{"compound": "trigonal LiSrMgN₂", "space_group": "#156", "method": "r2SCAN+rVV10", "largest atomic magnetic moment [μB]": 0.61, "magnetic polarization J [T]": 0.17, "magnitude of the spin polarization at the Fermi level [%]": 100, "energy of the lowest non-ferromagnetic order relative to the ferromagnetic state [meV per magnetic atom]": 27}
{"compound": "orthorhombic MnBO₃", "space_group": "#62", "method": "PBE", "largest atomic magnetic moment [μB]": 3.34, "magnetic polarization J [T]": 0.99, "magnitude of the spin polarization at the Fermi level [%]": 100, "energy of the lowest non-ferromagnetic order relative to the ferromagnetic state [meV per magnetic atom]": 7}
{"compound": "Fe3Co", "space_group": "P4/mmm", "method": "r²SCAN", "largest atomic magnetic moment [μB]": 2.87, "magnetic polarization J [T]": 2.48, "magnitude of the spin polarization at the Fermi level [%]": 18, "energy of the lowest non-ferromagnetic order relative to the ferromagnetic state [meV per magnetic atom]": 220, "experiment": "Fe3Co (phase not stated): saturation magnetisation 2.504 T (298 K)"}
{"compound": "orthorhombic KPbNbTcO₆", "space_group": "#46", "method": "r2SCAN+rVV10", "remark": "the magnetic order is undecided", "largest atomic magnetic moment [μB]": 1.30, "magnetic polarization J [T]": 0.00, "magnitude of the spin polarization at the Fermi level [%]": 0.0, "energy of the lowest non-ferromagnetic order relative to the ferromagnetic state [meV per magnetic atom]": 0.0}
{"compound": "K2SrOs2O7", "space_group": "I4/mmm", "method": "r²SCAN", "largest atomic magnetic moment [μB]": 1.03, "magnetic polarization J [T]": 0.00, "energy of the lowest non-ferromagnetic order relative to the ferromagnetic state [meV per magnetic atom]": -206}
{"compound": "tetragonal Mn₃FeTe₄", "space_group": "#121", "method": "r2SCAN+rVV10", "remark": "the magnetic order is undecided", "largest atomic magnetic moment [μB]": 4.14, "magnetic polarization J [T]": 0.05, "energy of the lowest non-ferromagnetic order relative to the ferromagnetic state [meV per magnetic atom]": -314}
{"compound": "orthorhombic Li₅Cr₃O₈", "space_group": "#22", "method": "r2SCAN+U", "largest atomic magnetic moment [μB]": 2.11, "magnetic polarization J [T]": 0.61, "magnitude of the spin polarization at the Fermi level [%]": 100, "energy of the lowest non-ferromagnetic order relative to the ferromagnetic state [meV per magnetic atom]": 5}
{"compound": "Cs2CdTcCl6", "space_group": "Fm-3m", "method": "r²SCAN", "largest atomic magnetic moment [μB]": 3.79, "magnetic polarization J [T]": 0.20}
{"compound": "tetragonal TiFeBe₂Ge", "space_group": "#139", "method": "r²SCAN", "largest atomic magnetic moment [μB]": 2.64, "magnetic polarization J [T]": 0.46, "magnitude of the spin polarization at the Fermi level [%]": 21, "energy of the lowest non-ferromagnetic order relative to the ferromagnetic state [meV per magnetic atom]": 1}
{"compound": "triclinic HgSnF₇", "space_group": "#1", "method": "optB86b-vdW", "remark": "the magnetic order is undecided", "largest atomic magnetic moment [μB]": 0.26, "magnetic polarization J [T]": 0.09, "energy of the lowest non-ferromagnetic order relative to the ferromagnetic state [meV per magnetic atom]": 0.8}
{"compound": "tetragonal CaCo₂As₂", "space_group": "#139", "method": "r²SCAN", "largest atomic magnetic moment [μB]": 0.86, "magnetic polarization J [T]": 0.24, "magnitude of the spin polarization at the Fermi level [%]": 16, "energy of the lowest non-ferromagnetic order relative to the ferromagnetic state [meV per magnetic atom]": 10, "experiment": "ordered moment 0.37 μB (for Co, 10 K, saturation magnetisation)"}
{"compound": "cubic RbMnCl₃", "method": "r²SCAN", "largest atomic magnetic moment [μB]": 4.39, "magnetic polarization J [T]": 0.00, "energy of the lowest non-ferromagnetic order relative to the ferromagnetic state [meV per magnetic atom]": -69, "experiment": "RbMnCl3 (phase not stated): ordered moment 3.9 μB (for Mn, 4.2 K, from (100)+(003)+(101) magnetic lines, neutron diffraction)"}
{"compound": "monoclinic V₅F₁₂", "space_group": "#12", "method": "r2SCAN+U", "remark": "the magnetic order is undecided", "largest atomic magnetic moment [μB]": 2.26, "magnetic polarization J [T]": 0.38, "energy of the lowest non-ferromagnetic order relative to the ferromagnetic state [meV per magnetic atom]": -1}
{"compound": "TlMo6S8", "space_group": "R-3", "method": "r²SCAN", "remark": "the magnetic order is undecided", "largest atomic magnetic moment [μB]": 0.10, "magnetic polarization J [T]": 0.05, "magnitude of the spin polarization at the Fermi level [%]": 20, "energy of the lowest non-ferromagnetic order relative to the ferromagnetic state [meV per magnetic atom]": 0.0}
{"compound": "rhombohedral V₃Fe₂B₁₄", "space_group": "#166", "method": "r²SCAN", "largest atomic magnetic moment [μB]": 1.73, "magnetic polarization J [T]": 0.00, "magnitude of the spin polarization at the Fermi level [%]": 0.0, "energy of the lowest non-ferromagnetic order relative to the ferromagnetic state [meV per magnetic atom]": -9}
{"compound": "tetragonal RbFe₂F₇", "space_group": "#123", "method": "r2SCAN+U", "largest atomic magnetic moment [μB]": 4.03, "magnetic polarization J [T]": 0.00, "energy of the lowest non-ferromagnetic order relative to the ferromagnetic state [meV per magnetic atom]": -139}